First-principles data

At the DFT-PBEsol level, NaLiBeGeSe4 (space group I-4, #82) (+1% uniaxial strain along [001], other dimensions held) shows a hole mass (harmonic mean over directions) of 0.635 m_e, an energy relative to the unstrained cell of 0.201 meV/atom and a uniaxial stress, positive in tension of 0.329 GPa. At the HSE06+D3(BJ) level, InGaS3 (space group Cmc21) (+0.5% uniaxial strain along [001]) shows a calculated band gap of 2.78 eV. As measured, unstrained InGaS3 (P61) has a band gap of 2.73 eV (imaging spectroscopic ellipsometry).